DFT results

Q: What does r2SCAN+SOC give for a substitutional Al impurity at the Zn site in Hf₂PdZnGe₂ [Pmc2₁, No. 26] (sublattice concentration 1/4) (remark: doubtful: it includes the strain energy of another functional's geometry)?
A: The substitutional energy is -0.31 eV.

Q: What does r2SCAN+D3(BJ)-ATM give for a free-standing 2D crystal of PdF₄ [Cmce, No. 64] (number of layers: 3)?
A: The work function φ is 9.59 eV.

Q: What does hybrid DFT (HSE06) give for the (11-20) surface of ZnAl4As4Se [R3m] (8.0 Å film)?
A: The IP is 5.89 eV.

Q: What does DFT (PBEsol) give for FeCoNi2 [P4/mmm]?
A: The cell parameter a is 3.451 Å and the c-axis length is 3.552 Å.

Task: estimate the hybrid DFT (HSE06) result for the (11-20) surface of delafossite CuAlO2 [R-3m] (8.5 Å film).
Answer: mean nearest-neighbour distance 1.828 Å, film thickness (nucleus to nucleus) 7.289 Å and shortest interatomic contact 1.756 Å

Task: estimate the HISS+SOC result for the (0 1 0) surface plane of TaNiP [Pnma, No. 62] (film thickness 5.3 Å).
Answer: density of electronic states g(E) within roughly 0.2 eV on either side of the Fermi level 0.468 states/eV per atom

Task: estimate the HLE17 result for the (010) surface of Mg5SSe4 [Immm] (10.8 Å film).
Answer: IP 6.51 eV

Q: What does DFT (PBEsol) give for the (1 1 0) surface plane of Nb₂V₂C₃ [C2/m, No. 12] (film thickness 8.7 Å)?
A: The surface energy σ is 3.40 J m⁻².

Task: estimate the r2SCAN+rVV10 result for Ni₃Pd₃C₂ [C2, No. 5] (remark: doubtful: it includes the strain energy of another functional's geometry).
Answer: alloy formation enthalpy from the R3̄c parent compounds Ni₃C and Pd₃C 48.15 meV/atom

Q: What does SG4 give for Sc₃ZnAl₃Si₂ [P6̄2m, No. 189] (remark: doubtful: it includes the strain energy of another functional's geometry)?
A: The formation energy from the elements is -0.62 eV per atom.

Q: What does HISS give for the (1 1 0) surface plane of SrSbO₂Cl [P2₁/m, No. 11] (film thickness 10.5 Å) (remark: doubtful: it includes the strain energy of another functional's geometry)?
A: The surface energy σ is 0.36 J m⁻².

Task: estimate the rev-vdW-DF2 result for a substitutional S impurity at the I site in SbSeI [P2₁/c, No. 14] (sublattice concentration 1/12).
Answer: cell parameter a 4.117 Å, b lattice parameter 10.46 Å, c-axis length 8.740 Å, average distance from the dopant site to its 2 nearest neighbors 2.555 Å and per-atom volume change ΔV/V0 -0.937 %

Q: What does LAK give for CsCdBr₂Cl [P4/mmm, No. 123] (remark: doubtful: the cell and its end members may not have kept one structure)?
A: The alloy formation enthalpy from the Pm3̄m parent compounds CsCdCl₃ and CsCdBr₃ is 4.025 meV/atom.

Task: estimate the DFT (r2SCAN) result for a slab cut parallel to the (112̄0) plane of Ti₂GaN (thickness t ≈ 9 Å (ordered-cell indices), Hf substitution at the outermost Ti sites).
Answer: density of electronic states g(E) within roughly 0.2 eV on either side of the Fermi level 0.487 states/eV per atom, spin polarization around the Fermi energy 1.92 % and largest on-site spin moment 0.078 μB

Task: estimate the DFT (LDA) result for the (0 0 1) surface plane of Ti₂GeO₆ [C2/c, No. 15] (film thickness 10.1 Å).
Answer: conduction band minimum below the vacuum level 4.90 eV

Q: What does HSE12s give for RuSn2 [I4/mcm]?
A: The density of electronic states g(E) within roughly 0.4 eV on either side of the Fermi level is 0.464 states/eV per atom.

When bulk SnS (orthorhombic layered Pmcn, Pnma) is measured, the smallest direct gap is 1.29 eV (300 K, polarised photoluminescence).
Q: What does HISS give for the (1 0 0) surface plane of SnS [P4/nmm, No. 129] (film thickness 10.4 Å)?
A: The calculated Eg (direct) is 1.147 eV.

Task: estimate the hybrid DFT (HSE06) result for a substitutional Te impurity at the P site (next to 2 P and 2 W) in WP₄ [C2/c, No. 15] (sublattice concentration 1/24) (remark: doubtful: it includes the strain energy of another functional's geometry).
Answer: substitutional energy 2.62 eV

Q: What does rev-vdW-DF2 give for a substitutional Hg impurity at the Tl site in Ba₂TlNbO₆ [I4/m, No. 87] (sublattice concentration 1/4) (remark: doubtful: it includes the strain energy of another functional's geometry)?
A: The substitutional energy is 2.07 eV.

Q: What does hybrid DFT (HSE06) give for the (0 1 0) surface plane of Pt₂NiCuAl₆ [Cm, No. 8] (film thickness 6.2 Å)?
A: The calculated energy band gap is 0.00 eV.

Q: What does DFT (r2SCAN) give for a substitutional In impurity at the Pd site (site 1 of 5) in MgPd₁₄Sb [P4/mmm, No. 123] (sublattice concentration 1/28) (remark: doubtful)?
A: The substitutional energy is -1.91 eV.

Q: What does DFT (LDA) give for the (1 0 0) surface plane of Ti₂Te₃ [C2/m, No. 12] (film thickness 18.0 Å)?
A: The work function φ is 4.65 eV.

Task: estimate the hybrid DFT (HSE06) result for TiTaNbIr [F-43m].
Answer: density of electronic states g(E) within roughly 0.4 eV on either side of the Fermi level 0.730 states/eV per atom

Task: estimate the DFT (LDA) result for a neutral Se monovacancy in KScSeTe [R3m, No. 160] (28-atom host supercell) (remark: doubtful: the moment doesn't fit the electron count, so bands are partly filled on this k-mesh).
Answer: net spin magnetization integrated over the cell 0.922 μB and largest on-site spin moment 0.169 μB